Computed values

Compound  Space group  Functional  Average volume per atom [Å3/atom]  lab value
Cs4SnPb3I12  Im-3m  GGA-PBEsol  48.5  -
MnP-type PdSi  Pnma  GGA-PBE  15.1  volume = 14.65 Å³/atom (diffraction)
ScNiSi  Pnma  PET-OMat-S (machine-learned potential)  14.9  volume = 14.81 Å³/atom (diffraction)
Ti3Co2NiSi2Ge  Pm  GGA-PBE  13.3  -
Cu  Fm-3m  LDA  11.0  volume = 11.79 Å³/atom (293 K, diffraction)
In5GaPSb2As3  Cm  WC  29.2  -
SiC3O8  C2  MACE-MPA-0 (machine-learned potential)  9.1  -
TiSi  Cmmm  PW91  14.8  -
PbZnO2  P21/m  r²SCAN  16.8  -
MnCoPd2  Pmmm  MACE-MPA-0 (machine-learned potential)  14.3  -
K2AgAs  Cmcm  GGA-PBEsol  29.0  K2AgAs (C2221): volume = 29.86 Å³/atom (diffraction)
NbWS4  Cm  optB88-vdW  18.8  -